When SnMo3Te8 [Pm] is calculated with rVV10, the V/N is 28 A^3/atom.

When a sheet of WS2 (+3% biaxial strain in its plane) is calculated with r²SCAN, the ionization potential (IP) is 5.7 eV.

We ran r²SCAN on rock-salt sodium bromide [Fm-3m, #225] and found that its crystal density is 3.265 g/cm3, its average nearest-neighbor distance is 2.969 angstrom, its unit-cell edge length a is 5.937 angstrom and its average nearest-neighbor distance at the 6-coordinate Br site is 2.969 angstrom. Experimentally, it has a density of 3.21 g/cm³ (NaCl type) and a = 5.95 Å (rock salt, X-ray diffraction).

We ran r²SCAN+rVV10 on CuSn2ZnO4 [P4mm] (at 4 GPa) and found that its V/N is 13 A^3/atom.

We ran GGA-PBEsol on Mg$_2$AsCl [P3m1, #156] (biaxially strained by +1.2% in the (0001) plane) and found that its lowest Γ-point phonon frequency excluding acoustic modes (imaginary reported as negative) is 68.52 cm-1.

When wurtzite boron phosphide (biaxially strained by +2% in the (0001) plane) is calculated with GW (G₀W₀@PBE), the calculated energy band gap is 1.8 eV. Experimentally, unstrained BP (adamantine, F-43m) has a band gap of 2.0 eV (300 K).

We ran PET-MAD-S 1.6 (machine-learned potential) on Hf$_3$TiO$_8$ [P2/m, #10] (6 GPa) and found that its V/N is 12 A^3/atom.

When W$_2$TiVO$_8$ [Cm, #8] is calculated with r²SCAN, the unit-cell edge length a is 10.03 angstrom, the lattice parameter b is 3.852 angstrom, the unit-cell edge length c is 7.783 angstrom, the crystal density is 7.327 g/cm3, the average nearest-neighbor distance is 1.917 angstrom and the conventional-cell β is 116.3 °.

When Ti$_2$Ni$_2$GeSi [P2$_1$/m, #11] ((010) in-plane biaxial strain of +1%, no out-of-plane cell relaxation) is calculated with r²SCAN, the total energy per atom referenced to zero strain is 3.150 meV per atom and the average in-plane stress (tensile positive) is 3.861 GPa.

When an ultrathin sheet of Mg$_2$SnBr$_6$ (ε$_{biax}$ = +1.5% in plane) is calculated with LDA, the calculated minimum vertical band gap is 3.077 eV.

When Sc6Y2CN [Fm-3m] is calculated with PET-OMat-S (machine-learned potential), the V/N is 21 A^3/atom.

When MnZnSe$_2$ [P3m1, #156] is calculated with GGA-PBEsol, the calculated energy band gap is 0.2 eV.

When chalcopyrite ZnGeAs2 [I-42d] (-1.5% biaxial strain in the (110) plane) is calculated with PBE+D3(BJ), the V/N is 23 A^3/atom. Measurements on unstrained ZnGeAs2 (I-42d) find a volume of 22.40 Å³/atom (diffraction).

When Mg3Zn4O7 [R3m] (R3m order with 29% unlike pairs) is calculated with PBE+D3, the CBM effective mass is 0.24 m₀.

We ran GGA-PBEsol on rock-salt strontium sulfide and found that its static dielectric constant κ is 11. As measured, it has a static permittivity of 9.4.

When GeSiCSn [P3m1, #156] (biaxially strained by +2.4% in the (0001) plane) is calculated with PET-MAD-S 1.6 (machine-learned potential), the V/N is 19 A^3/atom.